Experimentally, CoO6Pb2Te (P21/c) has an ordered moment of 2.43 μB (for Co, at 5 K, by neutron diffraction, on a powder). With PBE, we obtain for cubic double perovskite CoO6Pb2Te (ε_biax = +2% in the (001) plane) (remark: not the ground state) a near-Fermi-level density of states (DOS, window half-width ≈ 0.2 eV) of 0.551 states/eV per atom, a DOS spin polarization near E_F of -99.20 %, a largest local magnetic moment (spin contribution) of 2.536 μ_B, a total energy per atom referenced to zero strain of 1.325 meV per atom and an avg. in-plane stress (+ = tension) of 1.626 GPa.
Calculations on anti-Ruddlesden-Popper OSb2Sr4 with SevenNet-l3i5+D3(BJ) (machine-learned potential) (remark: without LO-TO splitting) yield a highest-frequency Γ mode without LO–TO splitting of 307 cm-1.
Calculations on GeSi3C4 (Cm) (-2% biaxial strain in the (001) plane) with GFN1-xTB (tight binding) yield a near-Fermi-level density of states (DOS, window half-width ≈ 0.2 eV) of 0.168 states/eV per atom, a total energy per atom referenced to zero strain of 9.086 meV per atom and an avg. in-plane stress (+ = tension) of -6.287 GPa.
Calculations on In2O3S3V2 (C2) (AFM, alternating (010) planes) with PBE+U (remark: doubtful: it includes the strain energy of another functional's geometry) yield an energy relative to the ferromagnetically initialized configuration of -11.37 meV per V atom.
Calculations on a 2D sheet of As with r2SCAN yield a mean in-plane stiffness (2D Young's modulus) of 40.68 N/m.
With SevenNet-l3i5 (machine-learned potential), we obtain for La2O10Ti3Zn (I-4m2) (ε_biax = +1% in the (001) plane) a total energy per atom referenced to zero strain of 1.677 meV per atom and an avg. in-plane stress (+ = tension) of 2.113 GPa.
Calculations on O8P2SiW (Pm) with rev-vdW-DF2 yield a computed min. direct gap of 1.288 eV.
Calculations on B1 NZr with LDA+SOC yield a near-Fermi-level density of states (DOS, window half-width ≈ 0.2 eV) of 0.330 states/eV per atom and a mean carrier speed at the Fermi energy of 10.26 10⁵ m/s.